{"compound": "In2MgSr", "space_group": "Fm-3m", "method": "MACE-MPA-0 (machine-learned potential)", "volume per atom [Å³ per atom]": 28.0}
{"compound": "ordered GaSe0.25S0.75", "space_group": "Cm", "method": "HSE06+D3(BJ)", "theoretical smallest valence-to-conduction band gap at the same k-point [eV]": 2.148, "direction-averaged hole mass m_h (harmonic mean) [mₑ]": 0.384, "G_Hill [GPa]": 24.65, "Young's modulus (Voigt–Reuss–Hill average) [GPa]": 61.31, "Poisson's ratio (Voigt–Reuss–Hill average)": 0.243}
{"compound": "CoMn3", "space_group": "P63/mmc", "method": "PBEsol", "electronic density of states near the Fermi level (within about 0.2 eV) [states/eV per atom]": 1.136}
{"compound": "La2CuAgPt4Zn4", "space_group": "P2/m", "method": "r²SCAN+SOC", "electronic density of states near the Fermi level (within about 0.4 eV) [states/eV per atom]": 0.417}
{"compound": "Ca4N2HBr", "space_group": "R-3m", "method": "r2SCAN", "static dielectric constant": 14.1}
{"compound": "Ti2ZrN3", "space_group": "R32", "method": "MACE-MPA-0 (machine-learned potential)", "bulk modulus K [GPa]": 252}
{"compound": "W5Fe", "space_group": "P4/mmm", "method": "PBEsol", "net magnetic moment μ [μB per atom]": 0.36}
{"compound": "Ga2In2PAs3", "space_group": "R3m", "system": "biaxial ε_∥ = +1%, (10-10) plane", "method": "Hartree-Fock", "volume per atom [Å³ per atom]": 26.3}
{"compound": "Ga2AlCo2", "space_group": "P-3m1", "method": "PBEsol", "bulk modulus K [GPa]": 154}
{"compound": "In2ZnSiO6", "space_group": "R3", "method": "r2SCAN", "volume per atom [Å³ per atom]": 10.6}
{"compound": "Al4NP3", "space_group": "Amm2", "system": "biaxial ε_∥ = +1.5%, (001) plane", "method": "GFN1-xTB (tight binding)", "volume per atom [Å³ per atom]": 19.6}
{"compound": "Ba2CsO6At", "space_group": "R-3", "system": "fixed RbBa2O6At cell", "method": "HISS", "theoretical smallest valence-to-conduction band gap at the same k-point [eV]": 4.725}
{"compound": "PbHfS3Te", "space_group": "P3m1", "system": "fixed HfSnS3Te cell", "method": "HSE06", "electronic density of states near the Fermi level (within about 0.2 eV) [states/eV per atom]": 0.406}
{"compound": "GaLiC", "space_group": "F-43m", "method": "SCAN", "electron effective mass m* [mₑ]": 0.29}
{"compound": "W4Rh", "space_group": "I4/m", "method": "r²SCAN+SOC", "heat of formation [eV/atom]": 0.17}
{"compound": "ZrPdGeSi", "space_group": "Pmn21", "method": "HSE06", "theoretical E_g [eV]": 0.00}
{"compound": "PbSnGe3Si3", "space_group": "Pm", "system": "biaxial ε_∥ = -0.8%, (001) plane", "method": "r2SCAN", "energy difference ΔE with respect to the unstrained lattice [meV/atom]": 1.523, "half-trace of the in-plane stress tensor (compression negative) [GPa]": -1.237}
{"compound": "PdGeTe", "space_group": "Pmn21", "method": "HSE06", "theoretical E_g [eV]": 0.00}
{"compound": "half-Heusler PtScSb", "space_group": "F-43m", "method": "TPSSh", "theoretical E_g [eV]": 0.95}
{"compound": "CdI2-type titanium ditelluride", "system": "shear strain of +3% between the [1-100] and [11-20] directions", "method": "LDA+SOC", "theoretical E_g [eV]": 0.00, "lab value": "unstrained TiTe2 (P-3m1): band gap 0 eV (metallic, no gap)"}
{"compound": "AlSc2YN4", "space_group": "Pmmm", "method": "mBJ", "theoretical smallest valence-to-conduction band gap at the same k-point [eV]": 1.282}
{"compound": "TiOsIrIn", "space_group": "F-43m", "method": "mBEEF", "heat of formation [eV/atom]": -0.39}
{"compound": "MoCs2OF5", "space_group": "I4mm", "system": "biaxial ε_∥ = -1.2%, (001) plane", "method": "HSE06", "theoretical E_g [eV]": 3.30}
{"compound": "InAl2Y6Zn3", "space_group": "Immm", "method": "PBEsol", "softest optical mode frequency at q = 0 (negative if unstable) [cm⁻¹]": 45.63}